First-principles data

Q: What does PET-OMAD-S (machine-learned potential) give for 4H-zinc(II) selenide?
A: The volume is 22 Å³ per atom.
Experimentally, ZnSe (F-43m) has a volume of 22.76 Å³/atom (diffraction).

Q: What does DFT-r2SCAN give for CuPbSe2 (space group No. 123)?
A: The volume is 23 Å³ per atom.